Compound	Symmetry	System	Functional	Remark	Result	measured
Ta10NiIr	P-1	-	HSE	-	formation energy from the elements -0.2 eV/atom	-
MoNi2	C2/c, no. 15	-	SOGGA	-	formation energy from the elements 0.0 eV/atom	-
HgZn3SeTe3	R3m, no. 160	P = 1 GPa	GGA-PBEsol	without LO-TO splitting	highest phonon wavenumber at q = 0 (without LO–TO splitting) 221 cm⁻¹	-
CaSi2Al2	P4/nmm, no. 129	-	r²SCAN+SOC	-	density of electronic states g(E) within roughly 0.2 eV on either side of the Fermi level 0.339 states/eV per atom	-
LuMoN3	Ama2, no. 40	-	HSE	-	formation energy from the elements -0.9 eV/atom	-
rock-salt SnTe	-	-	GGA-PBEsol	-	V/N 31 Å³/atom	volume = 31.11 Å³/atom (diffraction)
Pb2Sn2S3Se	R-3m, no. 166	under uniaxial strain of -4.5% in the [0001] direction	r²SCAN	-	lowest Γ-point phonon frequency excluding acoustic modes (imaginary reported as negative) -59.74 cm⁻¹	-
GaAl2N3	Imm2	at 5 GPa	HSE	-	theoretical minimum direct energy gap 4.625 eV	GaAl2N3 (alloy, P63mc): band gap = 4.87 eV (film, optical transmittance and reflectance)
AuCu	R-3m	-	HSE	-	V/N 15 Å³/atom	AuCu (P4/mmm): volume = 14.39 Å³/atom (diffraction)
CaIrGaMg	R3m, no. 160	-	r²SCAN+rVV10	doubtful: it includes the strain energy of another functional's geometry	formation energy from the elements -0.4 eV/atom	-
ZnAl6SnN8	P-42m, no. 111	-	GGA-PBEsol	-	electron effective mass m* 0.27 m_e	-
Hf3SnO8	P-43m, no. 215	-	PET-OMat-S (machine-learned potential)	-	V/N 11 Å³/atom	-
YIn3N4	P-43m, no. 215	-	GGA-PBEsol	doubtful: two programs disagree under PBEsol	⟨ε_∞⟩ 7.926; static refractive index n(0) averaged over directions 2.815	-
Cs3ClBr2	P-3m1, no. 164	-	rSCAN	-	formation energy from the elements -2.1 eV/atom	-
ordered SnS0.25Te0.75	C2/m, no. 12	-	HSE03	-	V/N 30 Å³/atom	-
Y3AgAuIn	I4/mmm, no. 139	-	SevenNet-0 (machine-learned potential)	-	incompressibility 67 GPa	-